Computed values

Cr2O3F (space group Amm2) / HSE / net spin moment: 0.83 μ_B/atom
CsTlTe3 (space group P21/c) / r2SCAN+rVV10 / volume per atom: 42.0 Å3/atom
barite-type anhydrous calcium sulfate / r²SCAN / volume per atom: 11.8 Å3/atom [observed: CaSO4 (Cmcm): volume 12.72 Å³/atom (diffraction)]
Ba₂FN (space group R3̄m) / r²SCAN / net spin moment: 0.00 μ_B/atom
La3Ta2N6 (space group I4/mmm) / GGA-PBE / compression modulus: 161 GPa
OsPZr (space group Pnma) / GGA-PBE / formation enthalpy: -0.95 eV per atom
Br₆CsLiZn₂ (space group I4/mcm) / r2SCAN+rVV10 / density: 3.46 g/cm³ / atomisation energy per atom: 2.68 eV per atom
EuLi₂Pb (space group Fm3̄m) / r²SCAN / density: 6.87 g/cm³ / formation energy with respect to competing phases: -30 meV/atom / atomisation energy per atom: 2.54 eV per atom / total DOS at the Fermi energy: 0.13 per eV per atom